DFT-r2SCAN run on Ba3InS4Cl (space group I4/mcm) finished: unit cell dimension a = 8.442 Å, lattice parameter c = 14.525 Å [experiment: a = 8.361, c = 14.381 Å (296 K, diffraction)]
HSE06+D3 run on CaC2-type LuC2 finished: unit cell dimension a = 3.529 Å, lattice parameter c = 5.990 Å [experiment: a = 3.563, c = 5.964 Å (CaC2 type, 297 K, neutron diffraction)]
rVV10 run on MnGa4 (space group Im-3m, no. 229) finished: unit cell dimension a = 5.650 Å [experiment: a = 5.596 Å (cubic PtHg4 type, 300 K, powder X-ray diffraction)]
PBE+D3 run on phenacite (Be2SiO4) finished: unit cell dimension a = 12.494 Å, lattice parameter c = 8.265 Å [experiment: a = 12.472, c = 8.252 Å (phenacite)]
DFT-PBE run on TiRh (space group P4/mmm, no. 123) finished: unit cell dimension a = 2.966 Å, lattice parameter c = 3.408 Å [experiment: a = 4.173 Å (CuAu type)]
r²SCAN0 run on Ba3NiTa2O9 (space group P-3m1) finished: unit cell dimension a = 5.736 Å, lattice parameter c = 7.057 Å [experiment: a = 5.755, c = 7.075 Å (diffraction)]
vdW-DF-cx run on Ni3Ti-type TiPd3 finished: unit cell dimension a = 5.480 Å, lattice parameter c = 8.950 Å [experiment: a = 5.49, c = 8.98 Å (DO24)]
optB86b-vdW run on NdB4 (space group P4/mbm, no. 127) finished: unit cell dimension a = 7.226 Å, lattice parameter c = 4.111 Å [experiment: a = 7.219, c = 4.102 Å (tetragonal)]
HSE06+D3 run on Rb2Cu2TiS4 (space group P4_2/mcm, no. 132) finished: unit cell dimension a = 5.516 Å, lattice parameter c = 12.884 Å [experiment: a = 5.605, c = 13.154 Å (153 K, X-ray diffraction)]
HSEsol run on honeycomb Na2IrO3 finished: unit cell dimension a = 5.411 Å, b = 9.320 Å, lattice parameter c = 5.529 Å, β = 109.35 ° [experiment: a = 5.43, b = 9.4, c = 5.61 Å (single crystal, single-crystal XRD, on the paper's own axes)]
LAK run on FeB-type MnB (space group Pnma, no. 62) finished: unit cell dimension a = 5.671 Å, b = 2.954 Å, lattice parameter c = 4.190 Å [experiment: a = 5.539, b = 2.962, c = 4.127 Å (single crystal, 295 K, single-crystal X-ray diffraction, on the paper's own axes)]
DFT-HSE06 run on ZnSc2S4 (space group Fd-3m) finished: unit cell dimension a = 10.510 Å [experiment: a = 10.483 Å (spinel)]
MS2 run on L21 Ru2VSi finished: unit cell dimension a = 5.894 Å
r²SCAN0 run on Tl2Cu2SnS4 (space group Ibam) finished: unit cell dimension a = 5.372 Å, b = 11.392 Å, lattice parameter c = 13.562 Å [experiment: a = 5.379, b = 11.268, c = 13.413 Å (175 K, diffraction, on the paper's own axes)]
r²SCAN+D3 run on monazite-type EuPO4 finished: unit cell dimension a = 6.345 Å, b = 6.883 Å, lattice parameter c = 8.032 Å, β = 126.50 ° [experiment: b = 6.864 Å (powder X-ray diffraction, on the paper's own axes)]
revPBE run on CaC2 (space group I4/mmm, no. 139) finished: unit cell dimension a = 3.946 Å, lattice parameter c = 6.433 Å [experiment: a = 3.88, c = 6.38 Å (C11)]
r²SCAN+rVV10 run on 8H hexagonal perovskite LiBa4Ta3O12 finished: unit cell dimension a = 5.777 Å, lattice parameter c = 19.058 Å [experiment: a = 5.802, c = 19.085 Å (8H perovskite)]
r²SCAN+D4 run on EuRu4Sb12 (space group Im-3, no. 204) finished: unit cell dimension a = 9.308 Å [experiment: a = 9.282 Å (X-ray diffraction)]
HSE06+D3 run on nantokite (CuCl) finished: unit cell dimension a = 5.351 Å [experiment: a = 5.416 Å (sphalerite, 298 K)]
DFT-PBEsol run on β-Ge3N4 (space group P6_3/m, no. 176) finished: unit cell dimension a = 8.055 Å [experiment: a = 8.028, c = 3.077 Å (β)]
r²SCAN+D3 run on Zr5Sn3 (space group P6_3/mcm, no. 193) finished: unit cell dimension a = 8.481 Å, lattice parameter c = 5.760 Å [experiment: a = 8.461 Å (Mn5Si3 type)]
r²SCAN+rVV10 run on PdCrO2 delafossite finished: unit cell dimension a = 2.902 Å, lattice parameter c = 18.157 Å [experiment: a = 2.923, c = 18.093 Å (delafossite, 300 K, hexagonal setting, synchrotron X-ray powder diffraction)]
PBE0 run on AuTeI (space group P2_1/c, no. 14) finished: unit cell dimension a = 8.020 Å, b = 7.821 Å, lattice parameter c = 7.299 Å, β = 106.69 ° [experiment: a = 7.313, b = 7.624, c = 7.255 Å (crystal structure determination, on the paper's own axes)]
OFR2 run on MnP-type IrSi (space group Pnma) finished: unit cell dimension a = 5.510 Å, b = 3.299 Å, lattice parameter c = 6.207 Å [experiment: a = 5.546 Å (powder, on the paper's own axes)]